HSE06 gives tetragonal ordered Ge₀.₉Sn₀.₁ (I4̄, tetragonal) (-1.6% (001) biaxial strain) a calculated Eg (direct) of 0.687 eV. When Ge0.9Sn0.1 (alloy, Fd-3m) is measured, the smallest direct gap is 0.53 eV (film, 59 nm, 82 K, photovoltage spectroscopy).

evGW@r²SCAN predicts that Cd3Ga3Si2SbO14 (P321) has a calculated Eg (direct) of 4.991 eV and a median optical excitation energy of 12.91 eV.

SCAN gives orthorhombic ordered Al₂Zr₀.₅Ti₀.₅O₅ (Amm2, orthorhombic) a calculated Eg (direct) of 3.796 eV.

LDA gives rhombohedral ordered ZnGa₁.₅Al₀.₅O₄ (R3̄m, rhombohedral) (shear strain of +3.6% between the [11̄00] and [0001] directions) a calculated Eg (direct) of 2.860 eV.

HSE06+D3(BJ) predicts that triclinic AsSCl (P1̄, triclinic) (using the AsSBr cell parameters) has a calculated Eg (direct) of 2.821 eV.

B1WC gives fergusonite lutetium tantalate (C2/c, monoclinic) a calculated Eg (direct) of 5.649 eV.

HSE06 gives anticotunnite lithium oxide (+1.5% (100) biaxial strain) a calculated Eg (direct) of 7.201 eV, a hole effective mass (harmonic mean over directions) of 1.448 m_e, a strain energy per atom of 1.246 meV per atom and a mean in-plane stress (negative in compression) of 2.341 GPa.

HSE06 predicts that trigonal thallium nitrite (TlNO₂) (P3₁21, trigonal) ((0001) biaxial strain, ε∥ = +2.4%, ε⊥ = 0) has a calculated Eg (direct) of 3.427 eV, a strain energy per atom of 1.165 meV per atom and a mean in-plane stress (negative in compression) of 0.831 GPa.

M08-SO predicts that AuAlO2 (Pna21) (on the lattice of AgAlO2) has a calculated Eg (direct) of 5.268 eV.

WC predicts that zinc-blende cadmium selenide (F4̄3m, cubic) ((110) biaxial strain, ε∥ = +2.4%, ε⊥ = 0) has a calculated Eg (direct) of 0.264 eV. In the lab, unstrained CdSe (zincblende, F-43m) shows a band gap of 1.67 eV.

optPBE-vdW gives Cs3RhF6 (C2/m) (+2% uniaxial strain along [010], other dimensions held) a calculated Eg (direct) of 2.225 eV.

HSE06 gives tetragonal KAlTe₂ (P4₂/m, tetragonal) (+1.5% (001) biaxial strain) a calculated Eg (direct) of 3.160 eV, a hole effective mass (harmonic mean over directions) of 0.982 m_e, a strain energy per atom of 0.639 meV per atom and a mean in-plane stress (negative in compression) of 0.147 GPa.

LDA predicts that hexagonal NaScS₂ (P6₃/mmc, hexagonal) has a calculated Eg (direct) of 2.145 eV.

evGW0@r²SCAN gives tetragonal KCdPS₄ (I4̄, tetragonal) a calculated Eg (direct) of 5.179 eV.

DD-RSH-CAM predicts that triclinic C₁₀H₁₄O₄Pt (P1̄, triclinic) (-0.8% (001) biaxial strain) has a calculated Eg (direct) of 5.636 eV.

B1WC gives orthorhombic ordered Cs₀.₇₅Na₀.₂₅Te (Immm, orthorhombic) a calculated Eg (direct) of 1.677 eV.

HSE06 predicts that rhombohedral ordered SnS₀.₄Te₀.₆ (R3̄m, rhombohedral) (using the Pb₅S₂Te₃ cell parameters) has a calculated Eg (direct) of 0.342 eV.

HSE06 gives orthorhombic AlBN₂ (Pmm2, orthorhombic) (at a pressure of 2 GPa) a calculated Eg (direct) of 4.302 eV.

LDA gives pyrite-type SiO2 (Pa-3) a calculated Eg (direct) of 4.616 eV. When SiO2 (P42/mnm) is measured, the optical gap is 8.75 eV (single crystal, 290 K, optical absorption threshold).

RS-DDH gives triclinic C₇H₁₁NO₅ (P1̄, triclinic) (uniaxially strained by -2% along [010]) a calculated Eg (direct) of 5.548 eV.

PBEsol predicts that hexagonal ordered Cs₂Rb₀.₅K₀.₅As (P6̄2m, hexagonal) (remark: doubtful: the gap is so narrow that the bands may be crossed or inverted) has a calculated Eg (direct) of 0.238 eV.

PBE0-1/3 predicts that triclinic ordered Ir₂Te₁.₂₅S₁.₇₅ (P1, triclinic) (+1.2% (001) biaxial strain) has a calculated Eg (direct) of 1.674 eV and a median optical excitation energy of 4.471 eV.

GW (G0W0 from r²SCAN) gives monoclinic ordered Mg₀.₅Zn₀.₅S₀.₅Se₀.₅ (Pm, monoclinic) ((001) biaxial strain, ε∥ = +1.6%, ε⊥ = 0) a calculated Eg (direct) of 3.545 eV.

HSE06 predicts that trigonal Y₂CF₂ (P3̄m1, trigonal) has a calculated Eg (direct) of 2.145 eV.

vdW-DF3-opt2 predicts that triclinic C₁₄H₁₀B₂Cl₄O₄ (P1̄, triclinic) has a calculated Eg (direct) of 2.584 eV.

HSE06 gives Ag2Ga2Se3S (Fmm2) a calculated Eg (direct) of 1.395 eV.

HSE06 gives tetragonal ordered Sr₀.₅Ca₀.₅F₂ (P4/mmm, tetragonal) ((001) biaxial strain, ε∥ = -3%, ε⊥ = 0) a calculated Eg (direct) of 9.381 eV, a hole effective mass (harmonic mean over directions) of 1.995 m_e, a strain energy per atom of 16.37 meV per atom and a mean in-plane stress (negative in compression) of -6.237 GPa.

HSE06 predicts that monoclinic Cd₃BeS₂Te₂ (Pm, monoclinic) (+1.5% (001) biaxial strain) has a calculated Eg (direct) of 1.289 eV, a hole effective mass (harmonic mean over directions) of 0.313 m_e, a strain energy per atom of 3.152 meV per atom and a mean in-plane stress (negative in compression) of 1.369 GPa.

mBJ predicts that monoclinic Cd₂Hg₃ZnS₆ (Cm, monoclinic) (at a pressure of 4 GPa) has a calculated Eg (direct) of 1.577 eV.

rVV10 predicts that C30H10F6N2O4S2 (P21/c) (at 4 GPa) (remark: doubtful: the cell isn't fully relaxed) has a calculated Eg (direct) of 0.499 eV.

evGW@r²SCAN predicts that monoclinic tantala (Ta₂O₅) (C2/m, monoclinic) (uniaxial [001] strain of +2.4%, laterally clamped) has a calculated Eg (direct) of 6.210 eV. Measurements on unstrained Ta2O5 (Amm2) find a band gap of 4.0 eV (powder, diffuse reflectance).

DD-RSH-CAM predicts that monoclinic ordered InSe₁.₂₅S₀.₇₅ (Cm, monoclinic) (ordering with Cm symmetry, 52% of pairs unlike) has a calculated Eg (direct) of 1.171 eV.